Computed values

With r²SCAN+D3(BJ), we obtain for InGaSSe (P63mc) an E_f of -0.7 eV/atom.
With HISS, we obtain for Ca1 In2 Sb1 (P4/mmm) (at 4.5 gigapascals) a DOS within ~0.2 eV of EF of 0.403 states/eV per atom.
With DD-RSH-CAM+SOC, we obtain for Bi2 O4 Sr3 Te2 (R-3m) a computed VBM–CBM gap of 0.9 eV.
With HSE06, we obtain for Dy2CuGa (P4/mmm) (-1.5% uniaxial strain along [001]) (remark: not the ground state) a net magnetization of 2.6 μB per atom.
With PBEsol, we obtain for Al2 Ga1 In1 O6 (Cm) (remark: without LO-TO splitting) an ω_max(Γ) of 818 cm^-1.
Calculations on SnGe2SiSe8 (P-4) (-1% biaxial strain in the (100) plane) with MACE-MPA-0 (machine-learned potential) yield a mean atomic volume of 29 Å3/atom.
Calculations on Si1 Sn2 Ti3 Zr3 (P-62m) with optB88-vdW (remark: doubtful: it includes the strain energy of another functional's geometry) yield an E_f of -0.6 eV/atom.
Calculations on As3 Be2 N1 Si2 (C2) with SevenNet-l3i5 (machine-learned potential) yield a Hill shear modulus of 36.24 GPa, a VRH-averaged elastic modulus E of 95.94 GPa, a Poisson's ratio from the Hill-averaged bulk and shear moduli of 0.324, a longitudinal sound speed in the polycrystalline material of 5.826 km/s, a transverse sound velocity vt of the polycrystalline aggregate of 2.975 km/s and a Debye temperature from elastic constants of 395.0 K.
With HSE06, we obtain for Cu6 Ni1 Zn1 (P4/mmm) a computed VBM–CBM gap of 0.0 eV.
With PBEsol, we obtain for BeMg3S4 (P-43m) a B0 of 66 GPa.
Calculations on LaMnSi2 (Cmcm) with PBEsol+SOC yield a DOS within ~0.2 eV of EF of 0.442 states/eV per atom, a maximum local spin moment of 1.851 Bohr magnetons and a max. abs. orbital moment on a single atom of 0.029 Bohr magnetons. Measurements on it find an ordered moment of 2.07 μB (TbFeSi2 type, for Mn, neutron diffraction).
Calculations on NaTiSe4 (P21/c) (+2% biaxial strain in the (010) plane) with r2SCAN yield a mean atomic volume of 25 Å3/atom. When unstrained NaTiSe4 (P21/c) is measured, the volume is 23.86 Å³/atom (diffraction).
Calculations on Co2 Cr1 N1 Pt1 (P4/mmm) with BEEF-vdW (remark: doubtful) yield a mean atomic volume of 11 Å3/atom.
Calculations on As1 Bi1 Se3 (P2_1/m) with PBEsol yield an E_f of -0.2 eV/atom.
Calculations on Au1 Cs1 Te3 U1 (Cmcm) with r2SCAN yield a net magnetization of 0.3 μB per atom.
With r2SCAN, we obtain for Ni3 Pb4 Pt2 (P3m1) (under biaxial strain of -1.5% in the (0001) plane) a unit-cell parameter a of 4.260 Å, a c-axis lattice parameter of 10.68 Å, a density ρ of 13.81 g cm⁻³, a nearest-neighbor distance averaged over all atoms of 2.640 Å, a minimum distance from Pb to its nearest neighbors of 2.469 Å and a longest center-to-vertex distance in the Pb coordination polyhedron of 2.912 Å.